Simulation summary

We ran rev-vdW-DF2 on HfTeH2 (space group #160) and found that its calculated maximum gap around the Fermi energy is 0.454 eV and its calculated HOMO-LUMO energy gap ΔEHL is 0.454 eV.
We ran DFT-HSE06 on a F-on-O substitution in a sheet of germanous oxide (site fraction 1/16) and found that its calculated maximum gap around the Fermi energy is 1.942 eV and its calculated HOMO-LUMO energy gap ΔEHL is 0.000 eV.
We ran DFT-HSE06 on BaCeN2 (space group P63/mmc) and found that its calculated maximum gap around the Fermi energy is 1.455 eV and its calculated HOMO-LUMO energy gap ΔEHL is 1.455 eV.
We ran DFT-HSE06 on a B-on-Ge substitution in thortveitite-type scandium digermanate (site fraction 1/6) and found that its calculated maximum gap around the Fermi energy is 3.336 eV, its calculated HOMO-LUMO energy gap ΔEHL is 2.677 eV, its total magnetization of the cell is 1 μ_B and its max. atomic spin moment ms is 0.618 μ_B.
We ran rVV10 on a neutral Cl vacancy (site 2 of 3) in MoS2Cl3 (space group P21/c) (24-atom cell) (remark: doubtful) and found that its calculated maximum gap around the Fermi energy is 0.565 eV.
When Ba substituting for Ac in AcZnPO (space group R-3m) (1 in 8) is calculated with MGGAC, the calculated maximum gap around the Fermi energy is 1.718 eV and the calculated HOMO-LUMO energy gap ΔEHL is 0.000 eV.
When a neutral Na interstitial in AgYNa2I6 (space group #146) (30-atom supercell) is calculated with vdW-DF2 (remark: doubtful: the moment doesn't fit the electron count, so bands are partly filled on this k-mesh), the calculated maximum gap around the Fermi energy is 2.675 eV and the calculated HOMO-LUMO energy gap ΔEHL is 0.000 eV.
We ran r2SCAN+D3(BJ)-ATM on Ca substituting for Ta in M'-YTaO4 (space group P2/c) (1 in 4) and found that its calculated maximum gap around the Fermi energy is 3.413 eV and its calculated HOMO-LUMO energy gap ΔEHL is 0.000 eV. As measured, YTaO4 (P2/c) has an optical gap of 5.1 eV (at an unstated temperature, from absorption and luminescence, on a powder).
When a Ge-on-C substitution in Sc2C3N6 (space group #167) (site fraction 1/12) is calculated with BEEF-vdW, the calculated maximum gap around the Fermi energy is 2.827 eV and the calculated HOMO-LUMO energy gap ΔEHL is 2.827 eV.
When platinum disulphide (space group #227) is calculated with DFT-PBEsol, the calculated maximum gap around the Fermi energy is 1.276 eV and the calculated HOMO-LUMO energy gap ΔEHL is 1.276 eV. In experiments on PtS2 (P-3m1), the band gap is 0.95 eV (layer-type structure).
We ran N12 on Zr3HfS4Se4 (space group #156) and found that its calculated maximum gap around the Fermi energy is 0.630 eV and its calculated HOMO-LUMO energy gap ΔEHL is 0.630 eV.
We ran DFT-HSE06 on a Sb-on-P substitution (site 4 of 4) in GaIn2P3 (space group #25) (site fraction 1/12) and found that its calculated maximum gap around the Fermi energy is 1.182 eV and its calculated HOMO-LUMO energy gap ΔEHL is 1.182 eV.
When InGaAs2 (space group I-42m) is calculated with MS0, the calculated maximum gap around the Fermi energy is 0.221 eV and the calculated HOMO-LUMO energy gap ΔEHL is 0.221 eV. When Ga0.5In0.5As (alloy) is measured, the band gap is 0.8 eV (polycrystal, 100 K, direct, n = 5e16 to 2.5e18 cm-3, photoconductivity).
We ran r2SCAN+D3(BJ) on Bi3Sb3Se2Te7 (space group #8) and found that its calculated maximum gap around the Fermi energy is 0.648 eV and its calculated HOMO-LUMO energy gap ΔEHL is 0.648 eV.
We ran DFT-HSE06 on a Bi-on-Ti substitution in TiCrAgS4 (space group #24) (site fraction 1/4) and found that its calculated maximum gap around the Fermi energy is 0.227 eV, its calculated HOMO-LUMO energy gap ΔEHL is 0.227 eV, its total magnetization of the cell is 11 μ_B and its max. atomic spin moment ms is 2.950 μ_B.
We ran DD-r2SCANH on a Cd-on-Zn substitution in ilmenite-type zinc metasilicate (space group #148) (site fraction 1/8) and found that its calculated maximum gap around the Fermi energy is 7.177 eV and its calculated HOMO-LUMO energy gap ΔEHL is 7.177 eV.
We ran DFT-HSE06 on a P-on-Ga substitution (site 2 of 2) in β-gallium sesquiselenide (space group #9) (site fraction 1/12) and found that its calculated maximum gap around the Fermi energy is 1.859 eV and its calculated HOMO-LUMO energy gap ΔEHL is 1.859 eV. In experiments on undoped Ga2Se3 (β, Cc), the band gap is 1.98 eV (300 K, electrical).
We ran DFT-HSE06 on Pb7Se2Te5 (space group P-1) and found that its calculated maximum gap around the Fermi energy is 1.081 eV and its calculated HOMO-LUMO energy gap ΔEHL is 1.081 eV.
When a Te-on-Hf substitution in tetragonal strontium hafnium oxide (25% Te-doped) is calculated with DFT-HSE06 (remark: doubtful: the cell's symmetry or starting geometry may have kept it from a lower structure), the calculated maximum gap around the Fermi energy is 3.308 eV and the calculated HOMO-LUMO energy gap ΔEHL is 3.308 eV. Measurements on undoped SrHfO3 (cubic perovskite, Pm-3m) find a band gap of 6.1 eV.
We ran DD-RSH-CAM on a Br-on-O substitution (site 3 of 3) in NbCsP2O8 (space group #12) (site fraction 1/24) (remark: doubtful) and found that its calculated maximum gap around the Fermi energy is 4.128 eV.
We ran DFT-HSE06 on a Ti-on-vanadium substitution (4-fold site) in potassium pentavanadate (space group #157) (site fraction 1/10) and found that its calculated maximum gap around the Fermi energy is 2.174 eV, its total magnetization of the cell is 1 μ_B and its max. atomic spin moment ms is 0.303 μ_B.
We ran PBEsol+D3(BJ) on RbH2SeI (space group #51) and found that its calculated maximum gap around the Fermi energy is 3.482 eV and its calculated HOMO-LUMO energy gap ΔEHL is 3.482 eV.
When a neutral vacancy on the O sublattice in NiIrRa2O6 (space group #225) (30-atom supercell) is calculated with DFT-HSE06, the calculated maximum gap around the Fermi energy is 0.504 eV, the calculated HOMO-LUMO energy gap ΔEHL is 0.222 eV, the total magnetization of the cell is 13 μ_B and the max. atomic spin moment ms is 1.793 μ_B.
When a Cl-on-O substitution (3-fold site) in weberite-type Na2Te2O7 (site fraction 1/28) is calculated with DFT-r2SCAN, the calculated maximum gap around the Fermi energy is 1.060 eV and the calculated HOMO-LUMO energy gap ΔEHL is 0.000 eV.